With PBEsol+D3(BJ), we obtain for Al8Pb (I4/mmm) a cell volume per atom of 17 Å^3/atom.

Calculations on Ti2TaVN2 (P4mm) (biaxially strained by -0.5% in the (100) plane) with PET-OMat-S (machine-learned potential) yield a cell volume per atom of 12 Å^3/atom.

Calculations on C3I3N3 (R-3c) (at 3 GPa) with HSE06+D3 yield a cell volume per atom of 19 Å^3/atom.

Calculations on BeAg2SiS4 (C2) (chemically ordered, I-4) with PET-OMAD-S (machine-learned potential) yield a cell volume per atom of 19 Å^3/atom.

Calculations on ordered GaTe0.5S0.5 (P-3m1) ([1-100] axis strained uniaxially by -0.8%) with BEEF-vdW yield a cell volume per atom of 29 Å^3/atom.

With r2SCAN+D3(BJ), we obtain for selenium dioxide (SeO2) (Pmc21) (P = 2 GPa) a cell volume per atom of 13 Å^3/atom. Measurements on SeO2 (P42/mbc) at ambient pressure find a volume of 14.58 Å³/atom (139 K, diffraction).

Calculations on manganese distannide (MnSn2) (I4/mcm) (parallel magnetic moments) with PBEsol yield a cell volume per atom of 19 Å^3/atom. When MnSn2 (I4/mcm) is measured, the volume is 19.94 Å³/atom (157 K, diffraction).

With r²SCAN, we obtain for Cd4PbS5 (R3m) a cell volume per atom of 27 Å^3/atom.

With HSE06, we obtain for Hf3Pb2 (P4/mbm) a cell volume per atom of 23 Å^3/atom.

Calculations on CuGe4Se3Te2 (I4mm) with r²SCAN yield a cell volume per atom of 23 Å^3/atom.

Calculations on CaPt2Au4 (I4/mmm) with HSE06 yield a cell volume per atom of 19 Å^3/atom.

With PET-OMat-S (machine-learned potential), we obtain for MnCrP2 (P63/mmc) a cell volume per atom of 12 Å^3/atom.

Calculations on ordered Ta1.5Nb1.5W2Mo2 (Amm2) (Amm2 ordering, 50% unlike pairs) with PBEsol yield a cell volume per atom of 16 Å^3/atom.

With PET-OMAD-S (machine-learned potential), we obtain for Sn2Hg3Se2Te3 (C2/m) a cell volume per atom of 27 Å^3/atom.

With SevenNet-l3i5 (machine-learned potential), we obtain for Ba8Cd3Cu3Zn2 (P1) (remark: doubtful: it relaxed to a cell whose proportions differ from the given one's by over 8%) a cell volume per atom of 37 Å^3/atom.

Calculations on Zr2Mo2CrC5 (R3m) ([0001] axis strained uniaxially by +2%) with PBEsol yield a cell volume per atom of 11 Å^3/atom.

With r²SCAN, we obtain for MnCr2Co3 (C2/m) a cell volume per atom of 10 Å^3/atom.

With PBEsol, we obtain for Ba3ZrTi2O9 (Pmm2) (P = 3 GPa) a cell volume per atom of 13 Å^3/atom.

Calculations on ordered AgAlS0.5Te1.5 (P1) (P1 ordering, 50% unlike pairs) with HSE06 yield a cell volume per atom of 28 Å^3/atom.

Calculations on C28H20F4N6 (P21/m) with rVV10 yield a cell volume per atom of 10 Å^3/atom. In experiments on it, the volume is 10.30 Å³/atom (200 K, diffraction).

Calculations on C8H12N4 (P-1) with r2SCAN+D3(BJ) yield a cell volume per atom of 9 Å^3/atom. As measured, C8H12N4 (P-1) has a volume of 9.86 Å³/atom (183 K, diffraction).

With HSE06, we obtain for Sc4As2PSe (P4/mmm) a cell volume per atom of 20 Å^3/atom.

Calculations on ordered ZrTa0.5Nb0.5Ge (Immm) (biaxially strained by +1.2% in the (001) plane) with PET-OMAD-S (machine-learned potential) yield a cell volume per atom of 19 Å^3/atom.

With PET-OMat-S (machine-learned potential), we obtain for Ag2HfSO6 (Fm-3m) (at 7.5 GPa) a cell volume per atom of 10 Å^3/atom.